DFT results

CAM-B3LYP run on Au2CdSiS3Te (space group Cm) finished: calculated energy gap = 3.22 eV
LDA run on ScTiAg4 (space group P4/mmm) finished: calculated energy gap = 0.00 eV
HSE06 run on Co7Ag (space group Fm-3m) finished: calculated energy gap = 0.00 eV
AM05 run on BiSbSeTe2 (space group C2), at 2 GPa finished: calculated energy gap = 0.00 eV
PBEsol+DMFT run on Ir3Co (space group I4/mmm), -2% uniaxial strain along [001] finished: calculated energy gap = 0.00 eV
PBEsol run on CdMnS2 (space group Cm), +0.5% biaxial strain in the (100) plane finished: calculated energy gap = 1.18 eV; vs expt.: unstrained Mn0.5Cd0.5S (alloy): optical gap = 2.24 eV (powder, direct-gap plot, (αhν)^2, diffuse reflectance Tauc plot)
AM05 run on Sn4Si3Ge (space group P3m1), -1.5% biaxial strain in the (0001) plane (remark: doubtful: the gap is so narrow that the bands may be crossed or inverted) finished: calculated energy gap = 0.10 eV
r2SCAN run on Mg8SnSi3O16 (space group Pm) finished: calculated energy gap = 4.23 eV
TPSS run on LiZrIrSi (space group F-43m) finished: calculated energy gap = 1.44 eV
PBEsol run on Sc2SnTe (space group I-42d) finished: calculated energy gap = 0.22 eV
HSE12 run on Sr2CuZn2Sb3 (space group P63/mmc) finished: calculated energy gap = 0.31 eV
PBE0 run on Mg2CdSe2Te (space group Cmc21) finished: calculated energy gap = 3.44 eV
r2SCAN run on CoPdAu2In (space group P3m1) finished: calculated energy gap = 0.00 eV
M06-HF run on Li6TaBiO8 (space group Fmm2) finished: calculated energy gap = 10.04 eV
HSE06 run on paraelectric barium monoaluminate finished: calculated energy gap = 5.61 eV; vs expt.: BaAl2O4 (P63): optical gap = 6.5 eV (roughly, at 10 K, by ultraviolet excitation spectroscopy, on a powder)
MS-B86bl run on MnNiGa2 (space group P4/mmm) finished: calculated energy gap = 0.00 eV